Calculated properties

6H-carborundum, point defect Te(Si) (site 1 of 3), substitution level 1/24 by LDA => largest spin moment on one atom 0.000 μB
Ag2MnGeS4 (I-4) by r²SCAN => largest spin moment on one atom 4.305 μB
potassium manganese trichloride (KMnCl3) (P4/mbm) by HSE06 (remark: not the ground state) => largest spin moment on one atom 4.601 μB; vs lab value: KMnCl3 (orthorhombic, Pnma): ordered moment 3.78 μB (for Mn, 1.4 K)
SrRuNiO6 (P312), (11-20) surface, 10.0 Å film by r²SCAN => largest spin moment on one atom 1.011 μB
CoSb2O3Br2, sheet by GGA-PBEsol => largest spin moment on one atom 2.388 μB
Cu2MnSiSe4 (I-42m) by SOGGA => largest spin moment on one atom 4.200 μB
KFeSe2 (C2/c) by LDA => largest spin moment on one atom 3.151 μB; vs lab value: ordered moment 3 μB (for Fe, moment perpendicular to chain)
CsVI3 (P63/mmc), (10-10) surface plane, film thickness 13.8 Å by HSE12 (remark: not the ground state) => largest spin moment on one atom 2.820 μB
CoCrFeO4 (Imma), point defect V(O)[0] (next to 1 Co, 2 Cr and 1 Fe), periodic cell with 28 atoms by HISS (remark: not the ground state) => largest spin moment on one atom 4.110 μB
LiCoSO4F (P-1) by r2SCAN+rVV10 => largest spin moment on one atom 2.669 μB
Cu3Nb2O8 (P-1) by r2SCAN+D3(BJ) (remark: not the ground state) => largest spin moment on one atom 0.683 μB; vs lab value: ordered moment 0.89 μB (for Cu, the larger of two copper sites' moments, at 1.6 K, by neutron diffraction, on a powder)
SrBiFeTiO6 (R3) by r²SCAN (remark: not the ground state) => largest spin moment on one atom 4.006 μB
Mg7NiO8 (P4/mmm) by vdW-DF-cx (remark: doubtful: the moment doesn't fit the electron count, so bands are partly filled on this k-mesh) => largest spin moment on one atom 1.177 μB
manganese monotelluride (MnTe) (I-4m2) by vdW-DF-C09 => largest spin moment on one atom 4.141 μB; vs lab value: MnTe (NiAs type, P63/mmc): ordered moment 5 μB (for Mn)
alpha-Ga4GeO8, point defect Mo(Ga) (4-fold site), doped with 8.33% molybdenum by r²SCAN (remark: doubtful) => largest spin moment on one atom 0.599 μB
Ba3NiS4 (R-3c) by GGA-PBEsol => largest spin moment on one atom 1.001 μB
double perovskite La2MnNiO6 (P21/c) by AM05 => largest spin moment on one atom 2.701 μB; vs lab value: La2MnNiO6 (double perovskite): ordered moment 3 μB (ceramic, for Mn, neutron diffraction)
HfZrVS6 (P312), sheet, 1 layer by HSE06+D3(BJ) => largest spin moment on one atom 1.063 μB
ordered PuOI0.5Cl0.5 (P4mm) by GGA-PBEsol => largest spin moment on one atom 4.332 μB
GdTe2 (P4/nmm) by PBEsol+SOC => largest spin moment on one atom 6.671 μB, largest orbital moment on one atom, in size 0.198 μB
CsRbPuO2Br4 (Cm) by GGA-PBEsol => largest spin moment on one atom 2.348 μB
Y2CoMnO6 (P21/c) by HSE12s => largest spin moment on one atom 2.975 μB
Sc2ZrIn, (100) film, ~13 Å thick ({110} of the parent tetragonal lattice), outermost Sc replaced by Er by GGA-PBEsol (remark: doubtful) => largest spin moment on one atom 2.358 μB
BaTiNiAs2, (100) film, thickness: approx. 12 Å by r²SCAN => largest spin moment on one atom 0.624 μB